* tetragonal Cd2SSe in P-4m2, tetragonal, +3% equibiaxial strain in (110): evGW@r²SCAN calculated band gap Eg 1.66 eV
* orthorhombic BiLi4K2As in Pmm2, orthorhombic: rSCAN calculated band gap Eg 0.64 eV
* MgCd2WO6 in R3, +1.5% shear strain between [0001] and [11-20]: evGW0@r²SCAN calculated band gap Eg 4.08 eV
* hexagonal Li2Ba2SbBi in P-6m2, hexagonal: PBE0 calculated band gap Eg 1.85 eV
* rhombohedral Sn3Si2 in R-3m, rhombohedral: TM calculated band gap Eg 0.00 eV
* monoclinic SnCaC4N4S4 in C2, monoclinic, with the lattice vectors of CaPbC4N4S4: vdW-DF-cx calculated band gap Eg 2.68 eV
* orthorhombic Ag3PS4 in Pmn21, orthorhombic, biaxially strained by +1% in the (100) plane, cell otherwise fixed: evGW0@r²SCAN calculated band gap Eg 2.13 eV [observed: unstrained Ag3PS4 (Pmn21): optical gap = 2.43 eV (at room temperature, by diffuse reflectance)]
* wurtzite ZnSe, -1% equibiaxial strain in (11-20): evGW0@r²SCAN calculated band gap Eg 2.87 eV [observed: unstrained ZnSe (wurtzite, P63mc): band gap = 2.8 eV]
* tetragonal BiSc2SbSe2 in P4mm, tetragonal: HSE06 calculated band gap Eg 0.00 eV
* orthorhombic Pd4Ge in Cmmm, orthorhombic: GGA-PBEsol calculated band gap Eg 0.00 eV
* monoclinic Tl2AgRbBrCl3 in Pm, monoclinic: r²SCAN calculated band gap Eg 2.93 eV
* orthorhombic Al2PAsO8 in Cmmm, orthorhombic, +1.2% [001]/[100] shear strain: DD-r²SCANH calculated band gap Eg 5.73 eV
* monoclinic MgSrBaP2 in Cm, monoclinic: GW (G₀W₀@HSE06) calculated band gap Eg 1.98 eV
* PbGe8Si3 in P3m1: vdW-DF2 calculated band gap Eg 0.00 eV
* ScAlN2 in P3m1, -2.25% uniaxial strain along [11-20], other dimensions held: GW (G₀W₀@r²SCAN) calculated band gap Eg 4.55 eV
* monoclinic PtBr2 in P21/c, monoclinic: HSE06 calculated band gap Eg 2.65 eV